{"formula": "cubic perovskite TlMnCl3", "sg": "Pm-3m", "xc": "vdW-DF2", "K_0 [GPa]": 34}
{"formula": "α-Bi2O2(SeO3)", "xc": "PBE0", "formation energy [eV per atom]": -1.08, "lab value": "formation enthalpy = -902.5 kJ/mol (298.15 K, determinations scatter widely, none recommended, solution calorimetry)"}
{"formula": "Ti2AlC MAX phase", "xc": "vdW-DF-cx", "K_0 [GPa]": 144, "lab value": "bulk modulus = 144 GPa (MAX phase)"}
{"formula": "bcc vanadium", "xc": "SCAN", "magnetic moment per atom [μB/atom]": 0.22}
{"formula": "perovskite NaOsO3", "xc": "revPBE+D3", "a-axis length [angstrom]": 5.390, "unit-cell edge length b [angstrom]": 7.586, "c-axis length [angstrom]": 5.335, "lab value": "a = 5.384, b = 7.58, c = 5.328 Å (synchrotron powder XRD, on the paper's own axes)"}
{"formula": "alpha-zirconium tungstate", "xc": "r2SCAN", "a-axis length [angstrom]": 9.212, "lab value": "a = 9.149 Å (298 K, powder X-ray diffraction)"}
{"formula": "Tl2Cu2SnS4", "sg": "Ibam", "xc": "optB88-vdW", "formation energy [eV per atom]": -0.38}
{"formula": "hcp thulium", "xc": "MS2", "a-axis length [angstrom]": 3.507, "c-axis length [angstrom]": 5.436, "lab value": "a = 3.537, c = 5.562 Å (hcp, 293 K)"}